According to DFT-PBEsol, ordered InP0.5Sb0.5 (P-4m2) has a bulk modulus of 53 GPa. At the mBJ level, Sr2PI (R-3m) shows a calculated smallest direct gap of 2.315 eV. At the PBE0@PBE level, ordered Mg0.5Zn0.5Te (P63mc) shows a calculated band gap of 2.96 eV. According to MACE-MPA-0 (machine-learned potential), Ti2Mo2CN (I-4m2) has a bulk modulus of 162 GPa. Experiment gives unstrained LiCoO2 (R-3m) a volume of 8.04 Å³/atom (298 K, diffraction). At the DFT-PBEsol level, layered LiCoO2 (R-3m) (+2.4% biaxial strain in the (0001) plane) shows a volume of 8.1 Å³ per atom. Experiment gives BP (F-43m) a volume of 11.68 Å³/atom (diffraction). According to DFT-PBEsol, zinc-blende BP (F-43m) has a volume of 11.5 Å³ per atom. According to PW91, AlInN3Sc (P3m1) has an electron effective mass of 0.54 electron masses. According to DFT-PBE, Cu2Ir (I4/mmm) has a density of states within about 0.2 eV of the Fermi level of 0.881 states/eV per atom and a mean Fermi velocity of 3.749 10⁵ m/s. According to DFT-PBEsol, AlGa2N3 (P3m1) (+3% equibiaxial strain in (0001)) has a hole mass (harmonic mean over directions) of 0.451 m_e, a shear modulus (Hill average) of 106.1 GPa, a Young's modulus (Hill average) of 259.4 GPa, an elastic constant C11 of 317.6 GPa and an elastic constant C12 of 75.68 GPa. At the PET-OMAD-S (machine-learned potential) level, CdHgSSe (P3m1) (remark: without LO-TO splitting) shows a highest zone-center phonon of 255 cm⁻¹. Measurements on RbF (Fm-3m) find a shear modulus of 12.84 GPa (rock salt, 295 K, Hill average of single-crystal constants, ultrasonic pulse), a Young's modulus of 33.35 GPa (NaCl structure, polycrystal, 298 K, Voigt-Reuss-Hill average of single-crystal constants, from single-crystal elastic constants), a C11 of 55.2 GPa (NaCl type, single crystal, 298 K), a C12 of 12.5 GPa (rock salt, single crystal) and a C44 of 9.3 GPa (NaCl type, single crystal, 298 K). At the DFT-PBEsol level, rock-salt RbF (Fm-3m) shows a shear modulus (Hill average) of 14.44 GPa, a Young's modulus (Hill average) of 37.13 GPa, an elastic constant C11 of 59.55 GPa, an elastic constant C12 of 13.56 GPa and an elastic constant C44 of 10.48 GPa. Experimentally, unstrained SZn (zincblende, F-43m) has a band gap of 3.66 eV (300 K, direct). According to DFT-HSE06, zinc-blende SZn (F-43m) (under uniaxial strain of -0.8% in the [111] direction) has a calculated smallest direct gap of 3.457 eV. At the PET-MAD-S 1.6 (machine-learned potential) level, Ti3WAl2C2 (P3m1) shows a lowest optical phonon at the zone centre (negative if imaginary) of 86.77 cm⁻¹. Experimentally, AuZn (Pm-3m) at ambient pressure has a volume of 15.58 Å³/atom (diffraction). At the DFT-PBEsol level, CsCl-type AuZn (under an applied pressure of 20 GPa) shows a volume of 13.8 Å³ per atom. Experiment gives Li2O (Fm-3m) at ambient pressure a band gap of 8.0 eV. At the GW (G₀W₀@LDA) level, alpha-Li2O (under an applied pressure of 6 GPa) shows a calculated band gap of 7.88 eV. At the DFT-PBEsol level, AlRuTi2 (P4/mmm) (keeping the Ti2RuCu lattice) shows a resistivity times mean free path, ρλ (mean over directions) of 10.45 10⁻¹⁶ Ω m², a resistivity times mean free path, ρλ (in the basal plane) of 8.868 10⁻¹⁶ Ω m², a resistivity times mean free path, ρλ (along c) of 16.26 10⁻¹⁶ Ω m², a Poisson's ratio (Hill average) of 0.345, a longitudinal speed of sound in a polycrystal of 6.737 km/s and a transverse speed of sound in a polycrystal of 3.275 km/s. According to DFT-PBEsol, ordered PbTe0.25S0.75 (Pm-3m) has a volume of 27.7 Å³ per atom. According to PET-OMat-S (machine-learned potential), AlB2-type MgB2 (P6/mmm) (-1.6% biaxial strain in the (11-20) plane) has a lowest optical phonon at the zone centre (negative if imaginary) of 334.8 cm⁻¹. At the Stillinger-Weber (force field) level, ordered ZnS0.5Te0.5 (P-4m2) (-1.5% equibiaxial strain in (001)) shows a volume of 24.0 Å³ per atom. At the DFT-r2SCAN level, BaCu2Se2 (I4/mmm) (-1.5% equibiaxial strain in (001)) shows an electron effective mass of 0.24 electron masses. According to DFT-PBE, N3Nb2Ti (P-6m2) has a lowest optical phonon at the zone centre (negative if imaginary) of 162.1 cm⁻¹. As measured, unstrained BeS (ZnS type, F-43m) has a density of 2.36 g/cm³. At the DFT-PBEsol level, zinc-blende BeS (F-43m) (under uniaxial strain of +0.5% in the [110] direction) shows a density of 2.404 g/cm³, a mean distance to the nearest neighbour of 2.094 Å, a shortest distance from Be to its first shell of neighbours of 2.094 Å, a longest distance from Be to its first shell of neighbours of 2.098 Å and a mean transverse strain of -0.105 %. According to LAK, Ag2PdSn (Fm-3m) has a formation energy of 0.01 eV per atom. As measured, unstrained CaFCl (PbFCl type, P4/nmm) has a = 3.9 Å. According to DFT-PBEsol, rorisite (CaFCl) (P4/nmm) (+3% biaxial strain in the (001) plane) has a lattice constant a of 3.967 Å, a lattice constant c of 6.515 Å, a density of 3.062 g/cm³, a mean distance to the nearest neighbour of 2.541 Å, a shortest distance from Ca to its first shell of neighbours of 2.359 Å and a longest distance from Ca to its first shell of neighbours of 2.359 Å. According to DFT-PBEsol, AlBP2 (P3m1) has a shear modulus (Hill average) of 72.02 GPa, a Young's modulus (Hill average) of 176.9 GPa, an elastic constant C11 of 201.5 GPa, an elastic constant C12 of 48.98 GPa and an elastic constant C13 of 46.50 GPa. Measurements on unstrained Re (P63/mmc) find a volume of 14.71 Å³/atom (diffraction). At the DFT-PBEsol level, hcp Re (P63/mmc) (+1.2% biaxial strain in the (0001) plane) shows a volume of 14.8 Å³ per atom. At the DFT-r2SCAN level, L21 Ni2SnTi shows a density of states within about 0.2 eV of the Fermi level of 0.612 states/eV per atom and a mean Fermi velocity of 3.361 10⁵ m/s. According to WC, CCaN2 (R-3m) (+1.5% equibiaxial strain in (0001)) has a lowest optical phonon at the zone centre (negative if imaginary) of 254.2 cm⁻¹. According to DFT-PBEsol, AgPd3 (Pm-3m) has a transverse speed of sound in a polycrystal of 2.204 km/s and an elastic Debye temperature of 299.5 K. At the DFT-PBEsol level, delafossite CuGaO2 (R-3m) shows a lowest optical phonon at the zone centre (negative if imaginary) of 130.6 cm⁻¹, a mean lattice thermal conductivity at 300 K of 28.48 W/(m K) and a mean lattice thermal conductivity at 300 K with a single isotope of each element of 29.08 W/(m K). According to DFT-PBEsol, CN2VZr2 (P-3m1) (remark: doubtful) has a bulk modulus of 270 GPa. According to DFT (LDA), AuCaSb (F-43m) has a lowest optical phonon at the zone centre (negative if imaginary) of 112.3 cm⁻¹.